How well do first-principles methods describe NbO (Pm-3m)?

Resistivity at 300 K. In the lab it is 13 μΩ cm (NaCl type, 300 K) and 20 μΩ cm (300 K, approximate, NbOx with x 0.98 to 1.02). Calculations give 14.67 μΩ cm with DFT-PBEsol and 18.43 μΩ cm with DFT-r2SCAN.

Cohesive energy. Measurements give 7.3 eV per atom (heat of atomization of crystalline solid). Calculations give 7.07 eV/atom with DFT-PBE, 7.07 eV/atom with r2SCAN+rVV10 and 6.85 eV/atom with DFT-r2SCAN.

Debye temperature. In the lab it is 657 K (ordered defect NaCl, calorimetric, extrapolated to 0 K). Calculations give 672.2 K with DFT (LDA), 671 K with DFT-PBEsol, 597.9 K with PET-OMat-S (machine-learned potential), 651 K with DFT-PBE, 668.3 K with AM05, 525.7 K with MACE-MPA-0 (machine-learned potential), 574.5 K with PET-OMAD-S (machine-learned potential), 665 K with DFT-r2SCAN and 671.7 K with r2SCAN+rVV10.

Lattice constant a. In the lab it is 4.21 Å (vacancy-ordered rocksalt (Nb3O3)), 4.211 Å (cubic) and 4.21 Å (NbO type, 300 K). Calculations give 4.234 Å with DFT-PBE, 4.217 Å with DFT-r2SCAN and 4.191 Å with DFT-PBEsol.

Density. In the lab it is 7.3 g/cm³ (X-ray). Calculations give 7.28 g/cm³ with r2SCAN+rVV10, 7.15 g/cm³ with DFT-PBE, 7.23 g/cm³ with DFT-r2SCAN and 7.37 g/cm³ with DFT-PBEsol.

Volume. In the lab it is 12.44 Å³/atom (diffraction). Calculations give 12.34 Å³/atom with WC, 12.27 Å³/atom with DFT-PBEsol, 12.29 Å³/atom with PET-OMAD-S (machine-learned potential), 12.04 Å³/atom with DFT (LDA), 12.92 Å³/atom with SevenNet-0 (machine-learned potential), 12.27 Å³/atom with SOGGA11, 12.5 Å³/atom with DFT-r2SCAN, 12.3 Å³/atom with DFT-HSE06, 12.9 Å³/atom with PET-OMat-S (machine-learned potential), 12.4 Å³/atom with MS2, 12.42 Å³/atom with SCAN, 12.64 Å³/atom with optB88-vdW, 12.65 Å³/atom with DFT-PBE and 12.91 Å³/atom with LAK.